rhombohedral NbAs6O12 in R-3 | r²SCAN | volume 15.0 Å³/atom
hexagonal Mn2Ge in P6_3/mmc, moments aligned ferromagnetically | optB88-vdW | volume 12.8 Å³/atom
tetragonal Sc4RuIr in I422, pressurized to 4 GPa | rev-vdW-DF2 | volume 19.0 Å³/atom
monoclinic Ca4H6BrCl in C2/m, under uniaxial strain of -1.5% in the [010] direction | HSE | volume 14.6 Å³/atom
rhombohedral MgLa2Te4 in R-3m | rev-vdW-DF2 | volume 35.3 Å³/atom
trigonal BiGaWO6 in P312 | SCAN+rVV10 | volume 12.6 Å³/atom
M'-LuTaO4 in P2/c | r²SCAN | volume 12.0 Å³/atom; vs measured: volume 11.92 Å³/atom (diffraction)
orthorhombic HfGe2 in Cmcm, under uniaxial strain of +2% in the [001] direction | r²SCAN | volume 17.9 Å³/atom; vs measured: unstrained HfGe2 (Cmcm): volume 18.03 Å³/atom (diffraction)
rhombohedral In6GaAs6Sb in R3m, biaxial ε∥ = +2.4%, (0001) plane | GGA-PBEsol | volume 29.3 Å³/atom
A15 Mo3Ge | rev-vdW-DF2 | volume 15.1 Å³/atom
orthorhombic Cu2ZrTe3 in Imm2 | PET-OMat-S (machine-learned potential) | volume 29.2 Å³/atom
rhombohedral Hg2Cd5S4Se3 in R3m | GGA-PBEsol | volume 26.5 Å³/atom
monoclinic C8H20AuF6N4P in C2/m, pressurized to 3 GPa | rVV10 | volume 8.1 Å³/atom; vs measured: C8H20AuF6N4P (C2/m) at ambient pressure: volume 9.40 Å³/atom (90 K, diffraction)
triclinic C20H14N2O8 in P-1, pressurized to 8 GPa | optPBE-vdW | volume 7.8 Å³/atom; vs measured: C20H14N2O8 (P-1) at ambient pressure: volume 9.84 Å³/atom (296 K, diffraction)
ErSBr in Pmmn | PET-OMat-S+D3(BJ) (machine-learned potential) | volume 28.2 Å³/atom
Li4Sr4As3P in Pm, at 3 GPa | PET-OMat-S (machine-learned potential) | volume 21.6 Å³/atom
orthorhombic Cu4InGaAl2S8 in Amm2, under uniaxial strain of -2% in the [100] direction | GGA-PBEsol | volume 18.7 Å³/atom
hexagonal ZrNi2Sb in P6_3/mmc | MS-B86bl | volume 15.7 Å³/atom
tetragonal Ba2ScFeO6 in P4/mmm, parallel spins | GGA-PBEsol | volume 12.7 Å³/atom
Pt3Pd5 in I-4m2 | GGA-PBEsol | volume 14.7 Å³/atom
6R-TaSe2 in R3m, -1% biaxial strain in the (0001) plane | r2SCAN+rVV10 | volume 21.7 Å³/atom; vs measured: unstrained TaSe2 (P63/mmc): volume 21.75 Å³/atom (diffraction)
rhombohedral Mg3HgZnS5 in R3m, biaxial ε∥ = +1.5%, (11-20) plane | SevenNet-l3i5 (machine-learned potential) | volume 23.7 Å³/atom
RuPd2Si4 in R-3m | HSE | volume 15.3 Å³/atom
orthorhombic Ga2PN in Pmc2_1 | PET-OMAD-S+D3(BJ) (machine-learned potential) | volume 14.9 Å³/atom